Calculated properties

With DD-RSH-CAM, we obtain for monoclinic YScGe₂O₇ in C2 a calculated smallest direct gap of 7.872 eV.

Calculations on orthorhombic CdZn₃Se₃Te in Pmm2 with AM05+U yield a calculated smallest direct gap of 0.987 eV.

Measurements on unstrained HfO2 (monoclinic, P21/c) find a smallest direct gap of 5.61 eV (powder, 300 K, diffuse reflectance). Calculations on ferroelectric orthorhombic hafnium oxide (uniaxial strain ε = -4.5% along [001]) with evGW0@r2SCAN yield a calculated smallest direct gap of 6.348 eV.

In experiments on unstrained TiO2 (anatase, I41/amd), the smallest direct gap is 3.5 eV. With HSE06+D3(BJ), we obtain for TiO2 in R3m (on the lattice of MoO2) a calculated smallest direct gap of 2.876 eV.

With HSE03, we obtain for hexagonal NaNbS₂ in P6̄m2 a calculated smallest direct gap of 1.677 eV.

With HSEsol, we obtain for rhombohedral Al₂PbBr₆ in R3 (same cell size and shape as Ga₂PbBr₆) a calculated smallest direct gap of 3.343 eV.

Calculations on monoclinic ordered InSe₀.₅S₀.₅ in P2/m with evGW@r2SCAN yield a calculated smallest direct gap of 2.676 eV.

With HSE06, we obtain for tetragonal BeZnGe₂N₄ in I4̄ (under an applied pressure of 1.5 GPa) a calculated smallest direct gap of 3.874 eV.

In the lab, WS2 (P63/mmc) shows a smallest direct gap of 1.98 eV (300 K, A exciton transition energy, exciton binding not added). With evGW0@r2SCAN, we obtain for 2H-WS2 in P63/mmc a calculated smallest direct gap of 2.388 eV.

With HSE06+D3(BJ), we obtain for orthorhombic bromine pentafluoride (BrF₅) in Cmc2₁ a calculated smallest direct gap of 5.865 eV.

With PBEsol0, we obtain for rhombohedral Y₄InAl₂N₇ in R3m a calculated smallest direct gap of 3.097 eV.

Calculations on Cd4O3S in I-42m (at 12 GPa) with HSE06 yield a calculated smallest direct gap of 1.471 eV.

Calculations on monoclinic PbBr₃ in C2/m with HSE06 yield a calculated smallest direct gap of 2.898 eV.

With DD-RSH-CAM, we obtain for monoclinic KMgCuS₂ in P2/c (under an applied pressure of 1.5 GPa) a calculated smallest direct gap of 4.644 eV.

Calculations on triclinic MgCdZnS₃ in P1 (same cell size and shape as MgCdZnSe₃) with GW (G₀W₀@PBE) yield a calculated smallest direct gap of 2.681 eV.

Calculations on rhombohedral MgIn₂SnO₆ in R3 (uniaxial strain ε = +0.5% along [11̄00]) with OFR2 yield a calculated smallest direct gap of 1.971 eV.